{"formula": "TaTiN", "sg": "P4/nmm", "case": "-1% biaxial strain in the (100) plane", "xc": "PET-OMat-S (machine-learned potential)", "V/N [Å³ per atom]": 12.8}
{"formula": "HfSnSeS₃", "case": "freestanding sheet, +1.6% in-plane uniaxial strain perpendicular to the shortest lattice vector", "xc": "GGA-PBE", "length of lattice vector a [Å]": 7.371, "unit-cell edge length b [Å]": 13.26, "mean NN distance [Å]": 2.582, "thickness between the outermost atoms [Å]": 3.249, "shortest center-to-vertex distance in the Sn coordination polyhedron [Å]": 2.580, "longest Sn bond length in the first coordination shell [Å]": 2.681}
{"formula": "LiFeSbO4", "sg": "Pnma", "xc": "GGA-PBEsol", "remark": "not the ground state", "magnetic moment per atom [Bohr magnetons per atom]": 0.60}
{"formula": "HoAgTe₂", "sg": "#141", "xc": "GGA-PBEsol", "magnetic moment per atom [Bohr magnetons per atom]": 0.94}
{"formula": "BaCaHf₂O₆", "sg": "#123", "xc": "DFT-LDA", "V/N [Å³ per atom]": 13.5}
{"formula": "W5GeSi2", "sg": "Ima2", "case": "+2.4% biaxial strain in the (100) plane", "xc": "GGA-PBEsol", "length of lattice vector a [Å]": 4.859, "unit-cell edge length b [Å]": 9.891, "c lattice constant [Å]": 9.903, "ρ [g/cc]": 14.62, "mean NN distance [Å]": 2.544, "shortest center-to-vertex distance in the W coordination polyhedron [Å]": 2.430}
{"formula": "Mg₃CdZn₄O₈", "sg": "#6", "case": "(001) in-plane biaxial strain of +3%", "xc": "GGA-PBE", "V/N [Å³ per atom]": 13.1}
{"formula": "SnPtS4", "sg": "P2/m", "case": "+2% biaxial strain in the (100) plane, other dimensions held", "xc": "PBE+D3(BJ)", "mean NN distance [Å]": 2.444, "shortest center-to-vertex distance in the Sn coordination polyhedron [Å]": 2.584, "longest Sn bond length in the first coordination shell [Å]": 2.604}
{"formula": "anatase TiO2", "sg": "I41/amd", "case": "-2% biaxial strain in the (100) plane", "xc": "GGA-PBEsol", "lowest optical-branch frequency at the BZ center (negative for an imaginary mode) [cm-1]": 106.1}
{"formula": "V₃MnAu₄O₁₂", "sg": "#8", "xc": "PBE+U", "highest spin moment of any atom [Bohr magnetons]": 4.250}
{"formula": "Mg₃SeTe₂", "sg": "#119", "xc": "GGA-PBEsol", "remark": "doubtful", "directional harmonic mean hole mass ⟨1/mh*⟩⁻¹ [m_e]": 0.430}
{"formula": "Sc₄GaN₅", "sg": "#166", "case": "cell parameters taken from Sc₄InN₅", "xc": "GGA-PBEsol", "mean NN distance [Å]": 2.245, "mean distance between the gallium site and the 6 closest atoms [Å]": 2.206}
{"formula": "C", "sg": "R-3", "xc": "MACE-MPA-0 (machine-learned potential)", "V/N [Å³ per atom]": 5.5, "experiment": "C (Fd-3m): volume 5.67 Å³/atom (313 K, diffraction)"}
{"formula": "HfSSe", "sg": "#156", "case": "(0001) in-plane biaxial strain of +1.5%", "xc": "GW (G₀W₀@LDA)", "calculated Eg (direct) [eV]": 2.388}
{"formula": "2H-tin(IV) sulfide", "case": "(0001) in-plane biaxial strain of +2%", "xc": "PBEsol+D3(BJ)", "strain energy per atom [meV/atom]": 6.770, "half-trace of the in-plane stress tensor (compression negative) [GPa]": 2.538}
{"formula": "defect chalcopyrite CdAl₂Te₄", "sg": "#82", "xc": "r2SCAN+rVV10", "calculated Eg (direct) [eV]": 2.314}
{"formula": "Se₂MoO₉", "sg": "#65", "case": "at p = 9 GPa", "xc": "r²SCAN", "calculated band gap Eg [eV]": 0.00}
{"formula": "CsSnBr₂I", "sg": "#38", "xc": "GGA-PBEsol", "V/N [Å³ per atom]": 40.9}
{"formula": "delafossite CuInO2", "sg": "R-3m", "xc": "GGA-PBEsol", "ΔHf [eV per atom]": -1.19}
{"formula": "high tridymite (silicon dioxide)", "case": "at p = 2 GPa", "xc": "GGA-PBE", "V/N [Å³ per atom]": 17.1, "experiment": "SiO2 (P63/mmc) at ambient pressure: volume 15.23 Å³/atom (diffraction)"}
{"formula": "Au4N3H3", "sg": "C2", "case": "on the lattice of Au4N3F3", "xc": "GGA-PBE", "mean NN distance [Å]": 1.836, "average H-site bond length (first coordination sphere) [Å]": 1.970}
{"formula": "MnBi₂Te₄", "case": "freestanding sheet, biaxial in-plane strain ε = +6%", "xc": "GGA-PBEsol", "IP [eV]": 5.05}
{"formula": "RbNaCO3", "sg": "P3m1", "xc": "GGA-PBEsol", "length of lattice vector a [Å]": 5.554, "c lattice constant [Å]": 7.100, "ρ [g/cc]": 2.950, "mean NN distance [Å]": 1.755, "shortest center-to-vertex distance in the Na coordination polyhedron [Å]": 2.411, "longest Na bond length in the first coordination shell [Å]": 3.416}
{"formula": "MoPC", "sg": "#25", "xc": "GGA-PBE", "density of states within about 0.2 eV of the Fermi energy [states/eV per atom]": 0.496}